Simulation summary

formula; space group; case; method; volume [Å³/atom]; experiment
GeSi4; R-3m; -; DFT (PBE); 21.0; -
GaBAs2; R3m; -; PET-MAD-S 1.6 (machine-learned potential); 18.0; -
3R-silver nickelate; -; -; PET-OMat-S (machine-learned potential); 12.0; volume 11.45 Å³/atom (diffraction)
B3 aluminum antimonide; -; -; DFT (PBE); 30.6; volume 28.86 Å³/atom (diffraction)
γ-silicon nitride; Fd-3m; -; PBE+D3; 8.4; Si3N4 (P63/m): volume 10.39 Å³/atom (200 K, diffraction)
Ga3AlSb4; P1; ordered Cm structure with 42% unlike-atom pairs; PBE+D3(BJ); 29.4; -
MnSe (manganese selenide); I-4m2; +1% (110) biaxial strain; MACE-MPA-0 (machine-learned potential); 27.0; unstrained MnSe (P63mc): volume 24.70 Å³/atom (diffraction)
TiSi3O8; C2/m; -; rigid-ion Morse (force field); 8.9; -
AgBiO3; R-3; +1.2% uniaxial strain along [0001]; PET-OMat-S (machine-learned potential); 15.5; unstrained AgBiO3 (R-3): volume 14.81 Å³/atom (diffraction)
PbCdTe2; P3m1; at 0.5 GPa; PET-OMAD-S+D3(BJ) (machine-learned potential); 37.7; -
ScTiCu2; Pmm2; -; DFT (PBEsol); 15.1; -
Sn2SSe; Pmm2; -; DFT (PBEsol); 25.2; -
ScInN2; Pmn21; under uniaxial strain of +1.6% in the [001] direction; DFT (PBEsol); 14.8; -
GeSn2; P-3m1; at 1.5 GPa; DFT (r2SCAN); 30.2; -
Pb9TiO11; P4; -0.75% (001) biaxial strain; PET-OMat-S+D3(BJ) (machine-learned potential); 18.5; -
GeBi2SeTe3; Imm2; at p = 3 GPa; PET-MAD-S 1.6 (machine-learned potential); 30.7; -